Computed values

Task: estimate the r²SCAN result for Li2SeO4·H2O in No. 4.
Answer: cell volume per atom 11 A^3/atom
In experiments on Li2SeO4·H2O (P21), the volume is 11.30 Å³/atom (293 K, diffraction).

Q: What does PBE give for La3In in Fm-3m?
A: The E_f is -0.2 eV per atom.

Q: What does r²SCAN give for CrMn2SnC in P4/mmm?
A: The density is 7.11 g cm⁻³, the signed distance to the hull of all other phases (positive above) is 18 meV/atom, the cohesive energy is 4.21 eV per atom and the Fermi-level density of states is 0.35 per eV per atom.

Task: estimate the r²SCAN+rVV10 result for AlSe in No. 160.
Answer: density 3.52 g cm⁻³, signed distance to the hull of all other phases (positive above) 7 meV/atom and cohesive energy 4.04 eV per atom

Task: estimate the r²SCAN+rVV10 result for Pd3S4Y in No. 223.
Answer: E_f -1.1 eV per atom

Task: estimate the r²SCAN result for SrCa3O4 in C2/m.
Answer: cell volume per atom 15 A^3/atom

Task: estimate the VASP (LAK) result for AlGaAs2 on −0.7%-strained GaAs (cation first) (remark: positive if it keeps its carrier in the second material).
Answer: valence band edge offset 0.316 eV and CBM offset 0.0374 eV

Task: estimate the r²SCAN result for the (11-23) surface of TbNi12B6 in R-3m (no spin).
Answer: workfunction 4.9 eV

Task: estimate the learned potential, on a structure that it relaxed and DFT didn't result for the (111) surface of TiCoNi2 in P4/mmm.
Answer: H adsorption energy from a machine-learned potential (structure relaxed with the same potential) -0.80 eV, N adsorption energy from a machine-learned potential (structure relaxed with the same potential) -0.48 eV and hydrogen adsorption energy minus nitrogen adsorption energy with structures relaxed and evaluated by a machine-learning potential -0.32 eV

Q: What does r²SCAN give for AlO4Pa in No. 88?
A: The magnetization M is 0.0 Bohr magnetons per atom.

Q: What does r²SCAN+D4 give for GeSe in No. 31?
A: The density is 5.29 g cm⁻³ and the signed distance to the hull of all other phases (positive above) is 46 meV/atom.
Measurements on GeSe (orthorhombic, Pnma) find a density of 5.52 g/cm³.

Task: estimate the r²SCAN result for HfCuSi in Pnma.
Answer: area-averaged γ of the equilibrium crystal shape (ECS) 1.99 J m-2, fraction of the Wulff shape covered by the predominant {hkl} family 29 %, flatness of the equilibrium crystal habit 1.01, elongation of the Wulff polyhedron 1.02, degree of sphericity of the equilibrium crystal habit 0.95 and formation energy of a 5-nanometer particle -0.405 eV per atom

Task: estimate the Golden-rule ionisation rates on PBE orbitals with energies corrected to HSE06 result for a 32-µm-thick zinc-blende GaN drift layer with a doping concentration of 2×10¹⁵ cm⁻³.
Answer: impact ionisation threshold for holes 4.15 eV

Q: What does r²SCAN give for the (001) surface of YIr3B2 in C2/m?
A: The specific surface energy is 1.7 J m-2.

Task: estimate the r²SCAN+rVV10 result for CaHfIr2 in No. 63.
Answer: E_f -0.6 eV per atom

Q: What does r²SCAN+rVV10 give for half-Heusler LuPdBi in F-43m?
A: The calculated bandgap is 0.0 eV.

Task: estimate the DFT code (r²SCAN) result for Si:Ga (N_Ga = 10^19.71 cm⁻³, T_growth = 1200 °C) (remark: in holes, at the solubility limit).
Answer: doping limit in cm⁻³ (log10) 20.51

Q: What does G₀W₀@r²SCAN give for Bi2O6TiZn in No. 107?
A: The calculated G₀W₀ gap is 2.76 eV.

Task: estimate the r²SCAN+rVV10 result for Br3GeRb in No. 7.
Answer: E_f -1.2 eV per atom

Task: estimate the r²SCAN result for AlFe5Si4 in No. 19.
Answer: cell volume per atom 11 A^3/atom

Task: estimate the DFT code (r²SCAN) result for (Mg, Te) co-doped GaP–47% InP (10^18.8 cm⁻³ Mg, 10^18.6 cm⁻³ Te) annealed at 600 °C after growth at 1000 °C in 10^−4 bar of hydrogen at anion share 0.68.
Answer: log₁₀(p/cm⁻³) 18.37, log10 of the solubility limit in cm⁻³ 19.52 and supersaturation (μ − μ_sat) -0.147 eV

Task: estimate the r²SCAN+rVV10 result for the (0001) HfS6Sn2 surface in No. 162.
Answer: specific surface energy 0.1 J m-2

Task: estimate the r²SCAN result for the (110) AuBaSn surface in No. 44.
Answer: workfunction 2.5 eV

Task: estimate the r²SCAN result for the (10-3) surface of Ra2Pd3Tl in Cm.
Answer: specific surface energy 0.6 J m-2

Q: What does r²SCAN+rVV10 give for Ba2MgBi2 in Ibam?
A: The cell volume per atom is 39 A^3/atom.

Q: What does r²SCAN give for BiHgMg in No. 62?
A: The magnetization M is 0.0 Bohr magnetons per atom.

Task: estimate the PBEsol result for Ir7Al in Fm-3m.
Answer: cell volume per atom 14 A^3/atom

Q: What does r²SCAN give for Ca3O8V2 in No. 15?
A: The cell volume per atom is 13 A^3/atom.

Q: What does r²SCAN+rVV10 give for BaCdSrTe3 in No. 62?
A: The cell volume per atom is 36 A^3/atom.

Task: estimate the RPBE result for the (010) Fe4LiMgP4 surface in No. 65.
Answer: RPBE energy barrier for dissociative chemisorption of N2(g) 2.30 eV, dissociation barrier of adsorbed N2 (RPBE) 2.62 eV, RPBE energy of the N2 dissociation transition state relative to the gas-phase molecule and clean surface 2.30 eV, adsorption energy of intact N2 (RPBE) -0.33 eV and RPBE energy of N2 fragments coadsorbed on neighboring sites 0.74 eV

Q: What does r²SCAN+rVV10 give for vacancy-ordered double perovskite Cl6K2Ti in No. 225?
A: The E_f is -2.2 eV per atom.
As measured, it has a formation enthalpy of -1747 kJ/mol, or -2.012 eV/atom.

Q: What does r²SCAN give for Pt3RhThU in No. 115?
A: The density is 15.99 g cm⁻³, the signed distance to the hull of all other phases (positive above) is 12 meV/atom, the cohesive energy is 6.71 eV per atom and the Fermi-level density of states is 0.59 per eV per atom.